{"formula": "In8ZrSi7O28", "sg": "Cm", "xc": "r2SCAN, from the elastic constants", "longitudinal elastic wave velocity of the polycrystalline aggregate [km/s]": 6.82, "S-wave velocity VS of the polycrystalline aggregate [km/s]": 3.44, "ΘD (elastic) [K]": 494}
{"formula": "Y4TlS2", "sg": "Cmcm, No. 63", "xc": "r2SCAN, at 300 K with vibrations", "vibrationally corrected r²SCAN volume at 300 K [Å^3/atom]": 25.40}
{"formula": "MgZn15Si8O40", "sg": "P1, No. 1", "xc": "r2SCAN", "volume [Å^3/atom]": 14}
{"formula": "perovskite TbVO3", "sg": "Pnma, No. 62", "xc": "r2SCAN+U", "mass per unit volume [g/cm3]": 7.59}
{"formula": "NbAsTe", "sg": "Immm, No. 71", "case": "N(i) center", "xc": "r2SCAN", "binding energy Eb of one inserted N atom [eV]": -0.95, "volume occupied by a single inserted N atom [Å³]": 14.3, "total magnetic moment of the cell with one extra N atom relative to the pristine cell [μ_B]": 0.00}
{"formula": "YCuTe2", "sg": "I-42d", "xc": "HSE06", "calculated smallest valence-to-conduction band separation at the same k-point [eV]": 2.10, "calculated Eg^SOC [eV]": 1.86, "observed": "YCuTe2 (low-temperature trigonal, P-3m1): band gap = 0.6 eV (ceramic)"}
{"formula": "Cu2CdSnTe2Se2", "sg": "Fmm2, No. 42", "case": "(010) face", "xc": "r2SCAN+rVV10", "specific surface energy [J/m^2]": 0.5}
{"formula": "Fe2Ga2Se5", "sg": "C2/m, No. 12", "xc": "r2SCAN+rVV10", "total magnetic moment per atom [μ_B/atom]": 0.0}
{"formula": "In3GaO6", "sg": "R-3", "xc": "r2SCAN", "Debye sound velocity [km/s]": 3.57, "maximum speed of sound in any direction [km/s]": 6.70, "min. single-crystal sound speed (all directions) [km/s]": 2.79, "polycrystalline acoustic impedance [MRayl]": 43.5, "amorphous limit of the lattice thermal conductivity at 300 K from the Cahill model [W/(m·K)]": 1.12}
{"formula": "ScNi5", "sg": "P6/mmm, No. 191", "xc": "r2SCAN", "formation energy of the most stable exchange antisite pair [eV]": 2.18}
{"formula": "Ga3O3(AsO4)", "sg": "R3m, No. 160", "case": "no spin", "xc": "r2SCANh", "heat of formation [eV per atom]": -1.9}
{"formula": "GaTiTaO6", "sg": "P42nm, No. 102", "case": "(110) face", "xc": "HSE06, as a correction to r2SCAN", "EA (HSE06) [eV]": 4.94, "HSE06-calculated ionization energy (IE) [eV]": 8.50}